Simulation summary

Sr6Rh2Ag (P-31m) | r2SCAN | lattice constant a 7.470 Å | lattice constant c 7.245 Å | density 3.980 g/cm³ | mean distance to the nearest neighbour 2.978 Å | shortest distance between two atoms 2.941 Å
Zr4AuGe (P4/mcc) | r2SCAN | lattice constant a 6.704 Å | lattice constant c 5.514 Å
vanadium(IV) oxide(R), titanium substituting for vanadium, 1/8 substitution | r2SCAN | lattice constant a 4.545 Å | lattice constant c 2.855 Å | mean distance from the doped site to its 6 nearest neighbours 1.955 Å | change in volume per atom 1.083 %
MgYScAl (F-43m), Ca substituting for Y, 1 in 8 | r2SCAN | lattice constant a 7.161 Å | mean distance from the doped site to its 8 nearest neighbours 3.112 Å | change in volume per atom 0.501 %
dihafnium sulfide (P63/mmc) | r2SCAN | lattice constant a 3.381 Å | lattice constant c 11.74 Å | density 11.11 g/cm³ | mean distance to the nearest neighbour 2.626 Å | shortest distance between two atoms 2.626 Å; vs experiment: a = 3.37, c = 11.79 Å (X-ray diffraction), density 11 g/cm³ (x-ray)
Hf2MoZn2 (Cmmm) | r2SCAN | lattice constant a 3.658 Å | lattice constant b 14.37 Å | lattice constant c 3.369 Å
Hf3Ru4Al (R-3m) | r2SCAN | lattice constant a 4.492 Å | lattice constant c 21.96 Å
CdGa2SnO6 (C2/c) | HSE06 | lattice constant a 10.80 Å | lattice constant b 9.214 Å | lattice constant c 6.004 Å | density 5.616 g/cm³ | mean distance to the nearest neighbour 1.882 Å | β of the conventional cell 112.5 °
Ba3In5 (P63/mmc) | r2SCAN | lattice constant a 6.387 Å | lattice constant c 15.45 Å
MgSc3S (Pm-3m) | PBEsol | lattice constant a 4.826 Å
Li (Immm) | PBEsol | lattice constant a 3.037 Å | lattice constant b 3.051 Å | lattice constant c 4.359 Å
Ta2NbW5 (P2/m), Hf substituting for Ta (next to 2 Nb, 2 Ta and 4 W), 25% Hf | r2SCAN | lattice constant a 2.807 Å | lattice constant b 9.092 Å | lattice constant c 5.310 Å | mean distance from the doped site to its 8 nearest neighbours 2.816 Å | change in volume per atom 0.953 %
MgZn3SeTe3 (R3m), arsenic substituting for selenium, 1/4 substitution | r2SCAN | lattice constant a 4.289 Å | lattice constant c 42.25 Å | mean distance from the doped site to its 4 nearest neighbours 2.498 Å | change in volume per atom -0.029 %
MgScAu2Si2 (Amm2) | r2SCAN | lattice constant a 6.904 Å | lattice constant b 4.190 Å | lattice constant c 7.253 Å
TiMo5Al2 (P-4m2), cadmium substituting for aluminum, 1/8 substitution | r2SCAN | lattice constant a 4.990 Å | lattice constant c 4.948 Å | mean distance from the doped site to its 12 nearest neighbours 2.830 Å | change in volume per atom 0.990 %
NbRhNi2 (Pmmn) | r2SCAN | lattice constant a 4.244 Å | lattice constant b 5.261 Å | lattice constant c 4.618 Å | density 10.09 g/cm³ | mean distance to the nearest neighbour 2.585 Å | shortest distance between two atoms 2.570 Å